SevenNet-0 (machine-learned potential) predicts that Cs5AuAsP (R3m) has a volume of 41.8 Å3/atom. r²SCAN predicts that Zr3HfCa4S12 (No. 6) has a volume of 21.8 Å3/atom. GGA-PBEsol gives Bi2MgK2Rb2 (No. 166) a volume of 48.7 Å3/atom. r²SCAN gives Y5SeP4 (No. 166) a volume of 23.1 Å3/atom. r²SCAN gives K2NiF4-type Ca2GeO4 (I4/mmm) (+1% uniaxial strain along [110]) a volume of 11.8 Å3/atom. When unstrained Ca2GeO4 (Pnma) is measured, the volume is 14.46 Å³/atom (295 K, diffraction). r²SCAN predicts that A15 SnNb3 (uniaxial strain ε = +2.4% along [001]) has a volume of 18.8 Å3/atom. As measured, unstrained SnNb3 (Pm-3n) has a volume of 18.42 Å³/atom (diffraction). r²SCAN predicts that Mg2SiO4 (No. 36) has a volume of 8.6 Å3/atom. As measured, Mg2SiO4 (Pnma) has a volume of 10.34 Å³/atom (diffraction). GGA-PBEsol gives Al2FeCu2 (I4/mmm) a volume of 11.9 Å3/atom. HSE06+D3 predicts that C2N4O4Te3 (No. 15) has a volume of 18.9 Å3/atom. rVV10 gives SiCl2F3I (No. 64) (under 0.5 GPa) a volume of 21.7 Å3/atom. HSE gives Cu2Ba2STeF2 (No. 99) a volume of 21.2 Å3/atom. MS-B86bl predicts that Ag5Hf2 (No. 139) has a volume of 18.6 Å3/atom. GGA-PBEsol predicts that CaZrNb2O8 (I-4m2) has a volume of 13.7 Å3/atom. r2SCAN+SOC gives Au2Nb3 (No. 139) a volume of 17.6 Å3/atom. In the lab, it shows a volume of 17.34 Å³/atom (diffraction). r²SCAN predicts that ZrNaPO5 (No. 15) (under biaxial strain of +2.4% in the (001) plane) has a volume of 13.2 Å3/atom. GGA-PBEsol predicts that La2PdCuO6 (R-3) (+2% biaxial strain in the (0001) plane) has a volume of 12.3 Å3/atom. vdW-DF3-opt2 gives Sc4C2SbAs (No. 187) (under biaxial strain of +1% in the (11-20) plane) a volume of 17.1 Å3/atom. PET-OMat-S (machine-learned potential) gives delta-Al3Ni2 (No. 164) a volume of 13.8 Å3/atom. GGA-PBEsol gives TaZn2N3 (No. 12) a volume of 10.3 Å3/atom. r²SCAN predicts that CoSi2 (No. 191) has a volume of 12.1 Å3/atom. Experimentally, CoSi2 (Fm-3m) has a volume of 12.87 Å³/atom (diffraction). r²SCAN gives Sc3Ca2O6 (No. 12) a volume of 12.8 Å3/atom. GGA-PBEsol predicts that TiCuInCl6 (No. 149) (under biaxial strain of -0.75% in the (0001) plane) has a volume of 25.1 Å3/atom. HSE gives RhSn4 (P3121) (+2% biaxial strain in the (11-20) plane) a volume of 23.6 Å3/atom. GGA-PBEsol predicts that AuInGeS4 (I-4) has a volume of 23.3 Å3/atom. GGA-PBEsol gives B6AlSb6As (No. 160) (under 2 GPa) a volume of 18.2 Å3/atom. rev-vdW-DF2 gives Pt2Ta2HfS10 (No. 12) (under biaxial strain of +3% in the (001) plane) a volume of 20.5 Å3/atom. PET-OMat-S (machine-learned potential) predicts that Al3Co (No. 194) (uniaxial strain ε = +0.75% along [0001]) has a volume of 14.2 Å3/atom. r2SCAN+D3(BJ) gives WZr3S4Se2Te2 (P3m1) a volume of 23.7 Å3/atom. GGA-PBEsol predicts that TiRuRhAl (F-43m) (-1.2% biaxial strain in the (110) plane) has a volume of 13.4 Å3/atom. BEEF-vdW gives Pb3Rh4HfLa2 (No. 115) a volume of 23.6 Å3/atom. MACE-MPA-0+D3(BJ) (machine-learned potential) predicts that ZrLaNO2 (No. 74) has a volume of 14.1 Å3/atom. LAK gives HgPb4S5 (No. 79) a volume of 27.6 Å3/atom.